Calculated properties

DFT (PBEsol) gives Ag3AuSn2 (P-3m1, no. 164) (remark: without LO-TO splitting) a top optical phonon of 132 cm⁻¹.
DFT (PBEsol) predicts that Pb2SeTe2Zn (I-4m2, no. 119) (remark: without LO-TO splitting) has a top optical phonon of 166 cm⁻¹.
SevenNet-0 (machine-learned potential) predicts that Co4Ga3Mn (R-3m, no. 166) (ε_biax = -3.6% in the (0001) plane) (remark: without LO-TO splitting) has a top optical phonon of 258 cm⁻¹.
SevenNet-0 (machine-learned potential) predicts that MgLu2SiO6 (I4/m) (remark: without LO-TO splitting) has a top optical phonon of 826 cm⁻¹.
HSE06+D3(BJ) gives Br2INbO (C2, no. 5) (remark: without LO-TO splitting) a top optical phonon of 649 cm⁻¹.
hybrid DFT (HSE06) predicts that BeCaO4Zn2 (I-42m, no. 121) (remark: without LO-TO splitting) has a top optical phonon of 685 cm⁻¹.
PET-OMat-S (machine-learned potential) predicts that Hg4Se2Te3Zn (Imm2, no. 44) (remark: without LO-TO splitting) has a top optical phonon of 170 cm⁻¹.
PET-OMAD-S (machine-learned potential) predicts that Al5As4Bi2In (P3m1, no. 156) (remark: without LO-TO splitting) has a top optical phonon of 353 cm⁻¹.
hybrid DFT (HSE06) predicts that ZnSiSb2 (I-42d) (remark: without LO-TO splitting) has a top optical phonon of 351 cm⁻¹.
BLYP gives beta1-AlCu3 (uniaxial strain ε = +1.5% along [111]) (remark: without LO-TO splitting) a top optical phonon of 262 cm⁻¹.
DFT (PBEsol) predicts that AsCsKLi4P (Pmm2, no. 25) (remark: without LO-TO splitting) has a top optical phonon of 457 cm⁻¹.
DFT (PBEsol) predicts that Br4I2InTlZn (C2, no. 5) (remark: without LO-TO splitting) has a top optical phonon of 176 cm⁻¹.
DFT (r2SCAN) predicts that FePt (iron platinum) (Amm2, no. 38) (remark: without LO-TO splitting) has a top optical phonon of 235 cm⁻¹.
PET-OMat-S (machine-learned potential) predicts that PbCdSn2Se4 (C2/m) (-1.5% biaxial strain in the (010) plane) (remark: without LO-TO splitting) has a top optical phonon of 146 cm⁻¹.
rVV10 predicts that InAlTe3 (P21/m) (remark: without LO-TO splitting) has a top optical phonon of 370 cm⁻¹.
DFT (PBEsol) predicts that Hg2PbGeP4 (I-4) (remark: without LO-TO splitting) has a top optical phonon of 345 cm⁻¹.
rVV10 gives Si2Se (Cmcm) (at 2 GPa) (remark: without LO-TO splitting) a top optical phonon of 512 cm⁻¹.
hybrid DFT (HSE06) gives B3InN4 (P-4m2, no. 115) (remark: without LO-TO splitting) a top optical phonon of 1136 cm⁻¹.
DFT (PBEsol) predicts that CdPb4Se4Te (I4/m, no. 87) (remark: without LO-TO splitting) has a top optical phonon of 134 cm⁻¹.
MACE-MPA-0 (machine-learned potential) gives NaSe4TeTl (Cm, no. 8) (remark: without LO-TO splitting) a top optical phonon of 207 cm⁻¹.
hybrid DFT (HSE06) gives Y2Se3 (yttrium(III) selenide) (C2/m, no. 12) (remark: without LO-TO splitting) a top optical phonon of 227 cm⁻¹.
hybrid DFT (HSE06) predicts that BiCaCd (I4/mmm, no. 139) (remark: without LO-TO splitting) has a top optical phonon of 175 cm⁻¹.
Measurements on Lu2S3 (R-3c) find a highest zone-centre phonon of 312 cm⁻¹ (doped, highest Raman peak). DFT (PBEsol) predicts that Lu2S3 (R-3) (remark: without LO-TO splitting) has a top optical phonon of 343 cm⁻¹.
PET-OMAD-S (machine-learned potential) predicts that CMgTiZr2 (P4/mmm, no. 123) (remark: without LO-TO splitting) has a top optical phonon of 606 cm⁻¹.